Calculations on GeSi<sub>2</sub> (space group I4<sub>1</sub>/amd, #141) (+1% uniaxial strain parallel to [100]) with sX-LDA yield a computed smallest direct gap of 0.645 eV.
With DFT (PBEsol), we obtain for Cd<sub>2</sub>S<sub>5</sub>Se<sub>3</sub>Zn<sub>6</sub> (space group P3m1, #156) a computed smallest direct gap of 0.785 eV.
With HISS, we obtain for Bi2In2STe5 (space group R3m) a computed smallest direct gap of 1.278 eV.
Calculations on HfO<sub>8</sub>Sn<sub>3</sub> (space group P-4m2, #115) (-0.5% uniaxial strain parallel to [001]) with hybrid DFT (HSE06) yield a computed smallest direct gap of 4.245 eV.
Calculations on BiCaMg<sub>2</sub>N (space group P4/mmm, #123) (same cell size and shape as CaMg<sub>2</sub>NSb) with MN15 yield a computed smallest direct gap of 1.753 eV and a median energy of the optical transitions of 5.343 eV.
With hybrid DFT (HSE06), we obtain for AlAs<sub>2</sub>B (space group R3m, #160) (under 15 GPa) a computed smallest direct gap of 1.665 eV.
Calculations on AgBS2 (space group C2/c) with ωB97X yield a computed smallest direct gap of 7.722 eV.
With DFT (r2SCAN), we obtain for rutile SnO2 (space group P42/mnm) (+3% biaxial strain in the (100) plane, other dimensions held) a computed smallest direct gap of 1.063 eV. Experiment gives SnO2 (P42/mnm) a band gap of 3.5 eV (n-type electrode).
Calculations on orthorhombic Br<sub>3</sub>CsPb (-0.8% uniaxial strain parallel to [010]) with hybrid DFT (HSE06) yield a computed smallest direct gap of 3.865 eV.
Calculations on GePSb<sub>3</sub>SiZn<sub>2</sub> (space group P1, #1) with hybrid DFT (HSE06) yield a computed smallest direct gap of 1.100 eV.
With PBEsol+D3(BJ), we obtain for NaTe<sub>2</sub>Tl (space group P-4m2, #115) (same cell size and shape as NaInTe<sub>2</sub>) (remark: doubtful: the gap is so narrow that the bands may be crossed or inverted) a computed smallest direct gap of 0.115 eV.
Calculations on AgCuSc2Se4 (space group I-42m) with hybrid DFT (HSE06) yield a computed smallest direct gap of 2.354 eV.
With DFT (LDA), we obtain for NbO<sub>4</sub>Tl<sub>3</sub> (space group Imm2, #44) a computed smallest direct gap of 2.520 eV.
With hybrid DFT (HSE06), we obtain for Ba<sub>2</sub>O<sub>4</sub>Si (space group Fddd, #70) a computed smallest direct gap of 5.768 eV.
Calculations on KNaAu2Se2 (space group Amm2) with hybrid DFT (HSE06) yield a computed smallest direct gap of 2.877 eV, a hole mass (harmonic mean over directions) of 0.806 m_e, a shear modulus (Hill average) of 5.04 GPa, a Young's modulus (Hill average) of 12.96 GPa, a Poisson's ratio (Hill average) of 0.286 and a longitudinal speed of sound in a polycrystal of 1.714 km/s.
With hybrid DFT (HSE06), we obtain for YPdAs (space group F-43m) a computed smallest direct gap of 0.877 eV and a hole mass (harmonic mean over directions) of 0.129 m_e.
With r2SCAN+D3(BJ), we obtain for La<sub>2</sub>MgO<sub>6</sub>Sn (space group R-3, #148) a computed smallest direct gap of 5.204 eV.
With GW (G₀W₀@HSE06), we obtain for B1 NY a computed smallest direct gap of 1.629 eV. In the lab, it shows a smallest direct gap of 1.45 eV (powder, optical absorption edge).
With revTPSS, we obtain for BGa<sub>2</sub>P<sub>3</sub> (space group P3m1, #156) a computed smallest direct gap of 0.979 eV.
Calculations on As<sub>2</sub>CaGeO<sub>8</sub> (space group C2/m, #12) with hybrid DFT (HSE06) yield a computed smallest direct gap of 4.895 eV.
Calculations on Br<sub>6</sub>RuZr (space group P31m, #157) (same cell size and shape as ZrRuI<sub>6</sub>) with rVV10 yield a computed smallest direct gap of 1.282 eV.
With MS-PBEl, we obtain for In<sub>2</sub>O<sub>3</sub> (space group Pbcn, #60) ((001) biaxial strain, ε = +4.5%) a computed smallest direct gap of 0.792 eV. Experimentally, unstrained In2O3 (Ia-3) has a band gap of 2.61 eV.
Calculations on Hg<sub>2</sub>MgTe<sub>8</sub>Zn<sub>5</sub> (space group P3m1, #156) with DFT (PBEsol) yield a computed smallest direct gap of 0.324 eV.
Calculations on CdPSb (space group I2<sub>1</sub>2<sub>1</sub>2<sub>1</sub>, #24) (same cell size and shape as CdAsP) with hybrid DFT (HSE06) yield a computed smallest direct gap of 1.397 eV.
With AM05, we obtain for Lu2AlInO6 (space group P21/c) a computed smallest direct gap of 3.949 eV.
Calculations on Br<sub>2</sub>ClF<sub>4</sub>IRb<sub>4</sub> (space group Amm2, #38) with DD-PBE0 yield a computed smallest direct gap of 5.369 eV.
Calculations on wurtzite-stannite CdCu<sub>2</sub>Se<sub>4</sub>Si (+1% uniaxial strain parallel to [100]) with hybrid DFT (HSE06) yield a computed smallest direct gap of 1.569 eV, an energy relative to the unstrained cell of 0.496 meV/atom and a uniaxial stress, positive in tension of 0.693 GPa.
Calculations on Ge<sub>3</sub>O<sub>2</sub>Se<sub>4</sub> (space group P1, #1) ((010) biaxial strain, ε = -1.2%) with GW (G₀W₀@r2SCAN) yield a computed smallest direct gap of 2.849 eV.
Calculations on 1T-HfS<sub>2</sub> (space group P-3m1, #164) (+1% uniaxial strain parallel to [1-100]) with DSH yield a computed smallest direct gap of 2.852 eV.
Calculations on BeZn3STe3 (space group R3m) with DFT (r2SCAN) yield a computed smallest direct gap of 1.874 eV.
With B3LYP, we obtain for tetragonal BrH<sub>4</sub>N (+1.5% uniaxial strain parallel to [100]) a computed smallest direct gap of 5.870 eV.
Calculations on ramsdellite O<sub>2</sub>Ti ((100) biaxial strain, ε = +1.2%) with r2SCAN+D3(BJ) yield a computed smallest direct gap of 3.029 eV. Experiment gives unstrained O2Ti (anatase, I41/amd) a smallest direct gap of 3.5 eV.